Formula  Symmetry  Case  expt.  Method  Remark  E_vac − E_CBM [eV]
β-MgCl2  -  freestanding sheet, 1-layer  -  PBE+D3(BJ)  -  2.1
(001) rock-salt ScN surface  -  6.8 Å thin film  -  GGA-PBEsol  -  3.5
Janus SnSSe  P3m1  freestanding sheet, 2-layer  -  r²SCAN+rVV10  doubtful  5.6
GaAl4Sb5  Imm2  (100) surface, 4.4 Å film  -  SCAN  -  3.7
(11-20) ordered KCl0.5Br0.5 surface  R-3m  6.8 Å thin film  -  GGA-PBE  -  1.6
ordered Mg0.5Zn0.5Cl2  C2/m  freestanding sheet, 1-layer  -  PBEsol+D3(BJ)  -  3.3
BiPO4  Cmcm  (001) surface, 10.8 Å film  -  HSE06@PBE  -  2.9
ZrSn2S6  -  freestanding sheet  -  GGA-PBE  -  5.7
(10-10) hexagonal BaCl2 surface  -  20.8 Å thin film  -  GGA-PBEsol  -  2.3
Ge2CO2  I-4m2  freestanding sheet, 3-layer  -  SCAN  -  5.8
(100) ordered GaAs0.2Sb0.8 surface  I-4  14.3 Å thin film  -  GGA-PBEsol  -  4.2
(100) ordered In0.25Ga0.25Al0.5N surface  I-4  11.3 Å thin film  -  PBE0@PBE  -  3.9
(110) Si-III surface  -  H-passivated thin film, t = 9.3 Å  -  GGA-PBEsol  -  4.1
(11-20) Mg3SSeTe surface  P3m1  8.5 Å thin film  -  GGA-PBEsol  -  3.4
(10-10) wurtzite HgS surface  P63mc  14.4 Å thin film  -  PBEsol+D3(BJ)  -  5.2
orthorhombic GeS  Pnma  freestanding sheet, 2-layer  GeS (Pnma): electron affinity = 4.11 eV (photoemission ionisation energy minus band gap)  vdW-DF-cx  -  3.5